DFT results

Calculations on the (100) surface of MoIr4Cu3Al4 [C2] (8.1 Å film) with HSE (remark: doubtful: it includes the strain energy of another functional's geometry) yield a surface energy per unit area of 2.21 J/m^2.
Calculations on Se substituting for Br in Cs4Cl3Br [Pm-3m] (1 in 4) with r²SCAN+D4 yield a calculated largest energy gap near the Fermi level of 3.936 eV and a calculated energy gap between occupied and unoccupied states of 0.000 eV.
Calculations on Heusler TiPd₂Al [Fm3̄m] with HISS yield a calculated energy band gap of 0.00 eV.
With MACE-MPA-0 (machine-learned potential), we obtain for a neutral zirconium vacancy (site 1 of 2) in Zr₂MoN₃ [C2/m] (36-atom supercell, referenced to the pure elements) a defect formation energy of 2.97 eV.
Calculations on Mg₆PtAg₂ [P3̄m1] with GGA-PBEsol yield a formation energy per atom of -0.29 eV/atom.
With rVV10, we obtain for FeSnPb₂O₆ [R3] a total magnetic moment per atom of 0.20 μB per atom.
When MgZn3O4 (alloy, P63mc) is measured, the band gap is 3.83 eV (film, optical absorption). Calculations on a neutral oxygen vacancy (site 1 of 2) in MgZn₃O₄ [Cmcm] (32-atom host supercell) with GGA-PBEsol yield a calculated largest energy gap near the Fermi level of 1.920 eV and a calculated energy gap between occupied and unoccupied states of 1.920 eV.
Calculations on a neutral silicon antisite on the iron site (site 3 of 6) in Fe₁₄CoSi [Cmmm] (32-atom supercell, referenced to the pure elements) with r²SCAN yield a defect formation energy of -0.89 eV.
Calculations on copper at the magnesium position in MgIn₂GeN₄ [I4̄2m] (1 out of 5) with r²SCAN+rVV10 yield a substitution energy of 3.57 eV.
Calculations on TaMo₂N₃ [P3̄1m] with PET-MAD-S 1.6 (machine-learned potential) yield an incompressibility of 285 GPa.
With HSEsol, we obtain for a neutral Ru-on-W antisite in RuWO5 [Pmma] (28-atom cell) a DOS within ~0.4 eV of EF of 0.180 states/eV per atom.
Calculations on HfZr₃Zn₂In₅ [Pm] with GGA-PBEsol yield an atomic volume of 20.2 Å3/atom.
Calculations on Ag₂HgGeS₂Te₂ (110) [Fmm2] (film 12.0 angstroms in thickness) with HSE12 (remark: doubtful: this k-mesh is coarse for a metal) yield an electron affinity of 3.95 eV.
With r²SCAN, we obtain for Ca₆Sn₂NS [Fm3̄m] a DOS within ~0.4 eV of EF of 0.485 states/eV per atom.
Calculations on a neutral gallium antisite on the aluminum site (site 1 of 3) in In₄GaAl₃N₈ [Cm] (32-atom supercell, referenced to the pure elements) with HSE (remark: doubtful: it includes the strain energy of another functional's geometry) yield a defect formation energy of 1.80 eV.
Calculations on bismuth at the tungsten position (site 1 of 3) in NbW₃Se₇Te [P3m1] (1 out of 9) with r²SCAN+D3(BJ)-ATM yield a DOS within ~0.4 eV of EF of 0.317 states/eV per atom.
Experimentally, In2Ge2O7 (C2/m) has a band gap of 4.43 eV. Calculations on thortveitite-type indium digermanate with mBEEF yield a calculated largest energy gap near the Fermi level of 2.766 eV and a calculated energy gap between occupied and unoccupied states of 2.766 eV.
Calculations on arsenic at the germanium position (next to 2 Ge and 2 Sn) in SnGe [P4̄m2] (1 out of 16) with LDA (remark: doubtful) yield a substitution energy of 0.17 eV.
Calculations on Sr₃Al₂As₄ [C2/c] with HSE yield a formation energy per atom of -1.12 eV/atom.
With r²SCAN, we obtain for L12 PuAl₃ a DOS within ~0.4 eV of EF of 0.901 states/eV per atom and a highest spin moment of any atom of 5.196 μB.
Calculations on CrMo₂CN₂ [P6̄m2] with GGA-PBEsol yield an atomic volume of 9.3 Å3/atom.
With HSEsol, we obtain for ScAg₈Zn₂ (110) [C2/m] (film 11.9 angstroms in thickness) a work function of 4.10 eV.
With rev-vdW-DF2, we obtain for TiSe₂S [P2₁/m] a DOS within ~0.4 eV of EF of 0.193 states/eV per atom and an energy of mixing ΔE_mix (reference states: TiS₃ and TiSe₃, both in space group P21/m) of 6.527 meV/atom.
Calculations on ScAl5N6 [P31m] with LDA yield a hole effective mass (harmonic mean over directions) of 1.110 m_0.